First-principles data

| Crystal | Symmetry | System | Method | Remark | Result | observed |
|---|---|---|---|---|---|---|
| defect chalcopyrite CdGa$_2$Se$_4$ | - | - | r²SCAN | - | direction-averaged hole mass m$_h$ (harmonic mean) 0.367 m₀ | - |
| rhombohedral Al$_2$AsSb | R3m, rhombohedral | shear strain of +2.25% between the [1-100] and [0001] directions | PET-OMAD-S (machine-learned potential) | - | E$_{strain}$ 1.087 meV/atom; τ 0.607 GPa | - |
| tetragonal PbCr$_2$SiO$_6$ | P4mm, tetragonal | - | rev-vdW-DF2 | - | volume 12.4 Å3/atom | - |
| tetragonal SrTi$_2$GeO$_6$ | P4/mmm, tetragonal | under an applied pressure of 2 GPa | GGA-PBEsol | - | lattice parameter a 3.854 angstrom; unit cell dimension c 7.697 angstrom; crystallographic density D$_x$ 5.113 g cm⁻³; average nearest-neighbor distance ⟨d$_{NN}$⟩ 2.079 angstrom; shortest bond length from Ti to its first coordination sphere 1.898 angstrom; maximum distance from Ti to its first-shell neighbors 1.950 angstrom | - |
| tetragonal Sr$_3$Ru$_2$SnO$_9$ | P4/mmm, tetragonal | +2% biaxial strain parallel to (110) | DFT-LDA | - | magnetization M 0.26 Bohr magnetons per atom | - |
| θ-Ni$_2$Si | - | under an applied pressure of 15 GPa | PET-OMat-S (machine-learned potential) | - | volume 10.3 Å3/atom | Ni2Si (P63/mmc) at ambient pressure: volume 10.51 Å³/atom (diffraction) |
| anatase HfO2 | I41/amd | -1% biaxial strain in the (001) plane | GGA-PBEsol | - | E$_{strain}$ 2.667 meV/atom; mean in-plane stress σ$_∥$ (positive = tensile) -2.941 GPa | - |
| orthorhombic WVO$_4$ | Cmmm, orthorhombic | - | GGA-PBEsol | not the ground state | average DOS within approximately ±0.2 eV of the Fermi level 0.550 states/eV per atom; spin polarization near E$_F$ 16.61 %; highest spin magnetic moment among all atomic sites 1.305 μ_B | - |
| CdBiS$_2$Cl | - | ultrathin sheet | WC | - | direction-averaged hole mass m$_h$ (harmonic mean) 0.433 m₀ | - |
| trigonal ScAlP$_2$ | P3m1, trigonal | under an applied pressure of 2 GPa | GGA-PBE | - | minimum optical phonon frequency ω$_{min}$ at the Γ point (imaginary modes negative) 67.76 1/cm; ⟨ε$_∞$⟩ 8.829; directionally averaged long-wavelength refractive index 2.971 | - |
| cubic Laves phase SrPd$_2$ | Fd-3m, cubic | - | PET-OMat-S (machine-learned potential) | without LO-TO splitting | maximum zone-center phonon frequency (no LO-TO splitting) 198 1/cm | - |
| TiYAl2O6 | P-3m1 | +6.75% shear strain between [1-100] and [0001] | PET-OMat-S (machine-learned potential) | - | E$_{strain}$ 18.86 meV/atom; τ 8.187 GPa | - |